{"formula": "Ti2RhPtPb2", "sg": "P-6m2", "xc": "GGA-PBEsol", "lowest optical phonon at the zone centre (negative if imaginary) [cm⁻¹]": 59.06}
{"formula": "In2B2NSb3", "sg": "P3m1", "xc": "GGA-PBEsol", "lowest optical phonon at the zone centre (negative if imaginary) [cm⁻¹]": 26.92}
{"formula": "GaNbY", "sg": "P4/nmm", "xc": "r²SCAN", "density [g/cm³]": 6.367, "mean distance to the nearest neighbour [Å]": 2.870, "lattice constant a [Å]": 4.046, "lattice constant c [Å]": 8.013, "mean distance from the Ga site to its 9 nearest neighbours [Å]": 2.939}
{"formula": "MnNa3H6", "sg": "R-3", "case": "-3.6% biaxial strain in the (11-20) plane", "xc": "LDA", "computed band gap [eV]": 0.0}
{"formula": "Be2MgP2", "sg": "P-3m1", "xc": "B1WC", "computed band gap [eV]": 1.5}
{"formula": "PbCaK2O4", "sg": "P2/m", "xc": "GGA-PBEsol", "remark": "doubtful", "mean electronic relative permittivity": 4.203, "long-wavelength refractive index (mean over directions)": 2.050}
{"formula": "chalcopyrite ZnGeSb2", "sg": "I-42d", "case": "+1.5% biaxial strain in the (001) plane", "xc": "r²SCAN", "strain normal to the (001) plane [%]": -1.381}
{"formula": "FrBiN2", "sg": "Fd-3m", "case": "on the lattice of FrNbN2", "xc": "r²SCAN", "remark": "without LO-TO splitting", "highest zone-center phonon [cm⁻¹]": 1138}
{"formula": "BaKSb", "sg": "P4/nmm", "xc": "GGA-PBEsol", "remark": "doubtful", "mean electronic relative permittivity": 6.858, "long-wavelength refractive index (mean over directions)": 2.619}
{"formula": "W5Ta2", "sg": "I4/mmm", "xc": "r²SCAN", "volume [Å³ per atom]": 16}
{"formula": "AgI", "sg": "Cmme", "xc": "rVV10", "lowest optical phonon at the zone centre (negative if imaginary) [cm⁻¹]": -27.20}
{"formula": "CdSrCs2Cl6", "sg": "Fm-3m", "xc": "GGA-PBEsol", "Poisson's ratio (Hill average)": 0.321, "longitudinal speed of sound in a polycrystal [km/s]": 3.520, "transverse speed of sound in a polycrystal [km/s]": 1.808, "elastic Debye temperature [K]": 190.8}
{"formula": "vacancy-ordered double perovskite cesium hafnium bromide", "sg": "Fm-3m", "case": "on the lattice of Cs2HfCl6", "xc": "HISS", "lowest optical phonon at the zone centre (negative if imaginary) [cm⁻¹]": 39.64}
{"formula": "PdScMg2", "sg": "F-43m", "xc": "HSE", "volume [Å³ per atom]": 19}
{"formula": "ordered Ga0.6In0.4Bi", "sg": "I-4m2", "case": "+0.8% biaxial strain in the (100) plane", "xc": "PET-OMat-S (machine-learned potential)", "volume [Å³ per atom]": 37}
{"formula": "Al2NiPt3Y2", "sg": "P3m1", "xc": "GGA-PBEsol", "volume [Å³ per atom]": 18}
{"formula": "C2Br4S2", "sg": "P21/c", "xc": "evGW0@r²SCAN", "computed band gap [eV]": 4.6}
{"formula": "Ba4H4AtCl3", "sg": "I4mm", "xc": "PET-MAD-S 1.6 (machine-learned potential)", "shear modulus (Hill average) [GPa]": 10.13, "Young's modulus (Hill average) [GPa]": 25.20, "highest zone-centre vibration of the computed cell [cm⁻¹]": 967.5, "energy of mixing from BaHAt and BaHCl in the P4/nmm structure [meV/atom]": 45.87, "Poisson's ratio (Hill average)": 0.244, "longitudinal speed of sound in a polycrystal [km/s]": 2.554}
{"formula": "stannite-type InMn2CuSe4", "sg": "I-42m", "xc": "HSE", "lattice constant a [Å]": 5.866, "lattice constant c [Å]": 11.78, "density [g/cm³]": 4.950, "mean distance to the nearest neighbour [Å]": 2.504, "lab value": "a = 5.811, c = 11.574 Å (powder X-ray diffraction)"}
{"formula": "Al3Ga2As5", "sg": "R3m", "xc": "GGA-PBEsol", "density [g/cm³]": 4.338, "mean distance to the nearest neighbour [Å]": 2.454, "lattice constant a [Å]": 4.009, "lattice constant c [Å]": 49.09, "mean distance from the Al site to its 4 nearest neighbours [Å]": 2.455}
{"formula": "AuBa2O4", "sg": "I4/mmm", "xc": "SevenNet-l3i5 (machine-learned potential)", "lowest optical phonon at the zone centre (negative if imaginary) [cm⁻¹]": 71.75}
{"formula": "LaHCl2", "sg": "R3m", "xc": "optB88-vdW", "lowest optical phonon at the zone centre (negative if imaginary) [cm⁻¹]": 152.7}
{"formula": "PtCuPd4Fe2", "sg": "Cmmm", "xc": "GGA-PBEsol", "density of states within about 0.2 eV of the Fermi level [states/eV per atom]": 0.685, "spin polarisation near the Fermi level [%]": -35.74, "largest spin moment on one atom [μB]": 3.238}
{"formula": "CsLiCdO2", "sg": "P3m1", "xc": "r²SCAN", "computed band gap [eV]": 1.9}
{"formula": "delafossite CuGaO2", "sg": "R-3m", "case": "+1% biaxial strain in the (10-10) plane, other dimensions held", "xc": "HSE", "lowest optical phonon at the zone centre (negative if imaginary) [cm⁻¹]": 129.3}
{"formula": "Zn3Al", "sg": "R-3m", "case": "+1.5% biaxial strain in the (0001) plane", "xc": "r²SCAN", "remark": "doubtful: the k-mesh, or the interpolation on it, may be too coarse", "energy relative to the unstrained cell [meV/atom]": 3.257, "mean in-plane stress, positive in tension [GPa]": 1.547}
{"formula": "PdNb6Mo", "sg": "I4/mmm", "xc": "r²SCAN", "density [g/cm³]": 9.108, "mean distance to the nearest neighbour [Å]": 2.812, "lattice constant a [Å]": 4.598, "lattice constant c [Å]": 13.11, "mean distance from the Mo site to its 14 nearest neighbours [Å]": 2.998}
{"formula": "Zn6SeS5", "sg": "P31m", "xc": "r²SCAN+D3(BJ)", "energy of mixing from ZnS and ZnSe in the P63mc structure [meV/atom]": 3.513}
{"formula": "ordered BeZn0.5Cd0.5Se2", "sg": "I-4", "xc": "r²SCAN", "remark": "without LO-TO splitting", "highest zone-center phonon [cm⁻¹]": 501}
{"formula": "Zr3Lu", "sg": "P-6m2", "xc": "GGA-PBEsol", "remark": "without LO-TO splitting", "highest zone-center phonon [cm⁻¹]": 160}
{"formula": "Sr3TiSn2O9", "sg": "P-3m1", "xc": "HSE", "electron effective mass [electron masses]": 0.69}
{"formula": "RbNa2BiBr6", "sg": "R3", "xc": "r²SCAN+D3(BJ)-ATM", "volume [Å³ per atom]": 34}